Computed values

Measurements on Li3O4Ta (alloy, Fm-3m) find a smallest direct gap of 4.95 eV (diffuse reflectance) and a band gap of 4.65 eV. HSE06 gives monoclinic Li$_{3}$O$_{4}$Ta [No. 13] a calculated direct gap E$_{g}$^dir of 6.18 eV and a calculated band gap including spin-orbit coupling of 6.11 eV.

r2SCAN gives trigonal ordered Ga$_{0.5}$Al$_{0.5}$Ge$_{0.5}$Si$_{0.5}$As [No. 156] a mass density of 4.30 g/cc, an energy above the lowest-energy combination of other phases of 34 meV/atom and a cohesive energy of 3.78 eV per atom.

r²SCAN+rVV10 gives InGeSiP [Pmc21] (remark: without LO-TO splitting) a maximum zone-center phonon frequency (no LO-TO splitting) of 473 1/cm.

r²SCAN+U predicts that Pb2MnO4 [P-421c] has a largest atom-resolved magnetic moment of 2.61 μ_B, a volume magnetization μ$_{0M}$ of 0.00 T and a FM stabilisation energy against the most favourable competing order of -1 meV per magnetic atom.

r2SCAN predicts that Mg6ZnC3 [Ia-3] has a mass density of 2.54 g/cc, an energy above the lowest-energy combination of other phases of 474 meV/atom, a cohesive energy of 3.01 eV per atom and a total density of states (TDOS) at E$_{F}$ of 0.10 per eV per atom.

r2SCAN gives monoclinic Ge$_{4}$Mo$_{11}$Sc$_{9}$Si$_{12}$ [No. 6] a ΔH$_{f}$ of -0.68 eV per atom.

r2SCAN gives InPb2 [P-3m1] a ΔH$_{f}$ of 0.01 eV per atom.

r2SCAN predicts that a (10$\bar{1}$2)-oriented surface of trigonal Fe$_{4}$O$_{7}$Sr [No. 163] has a specific surface energy of 1.12 J/m2.

AMSET without the carriers' screening of phonons (r²SCAN's bands fitted to HSE06's, with spin-orbit coupling) predicts that rhombohedral Ge$_{2}$InSbTe$_{6}$ [No. 146] (temperature: 600, bands: hse06, carriers: holes, doping: 19) has a ratio of POP to total scattering rate for holes in the pristine crystal at T = 600 K of 87 %, a Fröhlich scattering rate for holes in the pristine material at 600 K of 161.2 per ps, an AMSET electrical conductivity at 600 K for a hole concentration of 10¹⁹ cm⁻³ of 15 S/cm and a thermoelectric power from AMSET for 10¹⁹ holes/cm³ at 600 K of 474 uV/K.

r2SCAN gives tetragonal ordered PrDyBiO$_{4}$Br$_{0.5}$Cl$_{0.5}$ [No. 99] a mass density of 7.41 g/cc and an energy above the lowest-energy combination of other phases of 42 meV/atom.

HSE06 gives cubic Be$_{3}$P$_{2}$ [No. 206] a magnetic moment per atom of 0.00 Bohr magnetons per atom.

r2SCAN gives a (0001)-oriented surface of hexagonal Pd$_{6}$YZr [No. 194] a specific surface energy of 1.65 J/m2.

r²SCAN+rVV10 gives trigonal ordered Sn$_{0.5}$Ge$_{0.5}$SbTe [No. 156] a magnetic moment per atom of 0.00 Bohr magnetons per atom.

r2SCAN predicts that orthorhombic CaO$_{6}$Pt$_{3}$ [No. 65] has a mass density of 10.09 g/cc, an energy above the lowest-energy combination of other phases of -37 meV/atom and a cohesive energy of 4.86 eV per atom.

r2SCAN gives rhombohedral Al$_{2}$F$_{12}$Sn$_{3}$ [No. 161] a volume per atom of 15.1 Å^3/atom.

r2SCAN predicts that YPt3B [P4mm] has a r2SCAN electron-phonon resistivity at 300 K in the lowest-resistivity direction of 8.12 μΩ-cm, a ratio of the largest to the smallest principal resistivity calculated with r2SCAN of 1.26, an electrical resistivity due to phonon scattering at 77 K, calculated with Ziman's formula and the r2SCAN functional of 1.64 μΩ-cm, a phonon-limited (1/ρ)(dρ/dT) at T = 300 K from r2SCAN of 0.378 % per K, a Drude transport lifetime τ$_{tr}$ at T = 300 K of 28.8 fs and a ħω_p (r²SCAN) of 4.25 eV.

r²SCAN+rVV10 predicts that monoclinic ordered Mg$_{0.5}$Cd$_{0.5}$P$_{2}$ [No. 7] has a ΔH$_{f}$ of -0.32 eV per atom.

r²SCAN+rVV10 gives monoclinic ordered CsInTe$_{0.5}$S$_{1.5}$ [No. 15] a modulus of rigidity (G) of 10 GPa and a Young's modulus of 28 GPa.

r2SCAN gives BaReIrB2 [I-4m2] a mass density of 9.65 g/cc, an energy above the lowest-energy combination of other phases of 118 meV/atom, a cohesive energy of 6.16 eV per atom and a total density of states (TDOS) at E$_{F}$ of 0.50 per eV per atom.

HSE06 gives monoclinic Ca$_{2}$Hf$_{5}$O$_{12}$ [No. 5] a ΔH$_{f}$ of -3.44 eV per atom.

r²SCAN+rVV10 predicts that orthorhombic Au$_{2}$Ta [No. 63] has a plasma frequency ω$_{p}$ along a of 2.39 eV, a plasma frequency along the b axis of 2.69 eV, a Drude plasma frequency for E ∥ c of 5.80 eV and a maximum plasma frequency over all directions of 5.80 eV.

r²SCAN+rVV10 predicts that cubic LiSbSe$_{2}$ [No. 227] has a ΔH$_{f}$ of -0.71 eV per atom.

r2SCAN gives cubic CsGe$_{2}$I$_{6}$ [No. 225] a calculated band gap of 0.00 eV.

r2SCAN gives monoclinic Hf$_{6}$N$_{5}$ [No. 12] a ratio of the second-largest to the largest principal plasma energy of 1, a solar absorptance α$_{s}$ (flat surface) of 35 %, a daylight transmittance at a film thickness of 10 nm of 19 %, a negative of the ratio of the real to the imaginary part of the permittivity at 633 nm of 0.38, a R at 633 nm of 66 % and a reflectance difference between polarizations at 633 nm of 8 points.

r2SCAN predicts that tetragonal CuHg$_{3}$Pd$_{5}$ [No. 107] has a volume per atom of 16.2 Å^3/atom.

r²SCAN's bands fitted to HSE06's (with spin-orbit coupling) gives orthorhombic Te$_{2}$W [No. 62] a band gap (+) or band overlap (−) of the band structure used, in HSE06 with SOC of -0.02 eV.

r2SCAN predicts that rhombohedral CoGaSe$_{8}$V$_{3}$ [No. 160] has a modulus of rigidity (G) of 38 GPa and a Young's modulus of 94 GPa.

r2SCAN gives Hg2Mo2O7 [P-1] a volume per atom of 15.8 Å^3/atom.

r²SCAN+rVV10 gives orthorhombic AsP$_{2}$Ru$_{3}$Ti$_{3}$ [No. 62] a modulus of rigidity (G) of 100 GPa and a Young's modulus of 261 GPa.

HSE06 predicts that BaC2O5 [Pc] has a calculated band gap of 7.17 eV.

r2SCAN predicts that GeMoO4 [Cmmm] has a volume per atom of 10.2 Å^3/atom.

HSE06 predicts that ZnPdO3 [R-3] has a calculated direct gap E$_{g}$^dir of 2.92 eV.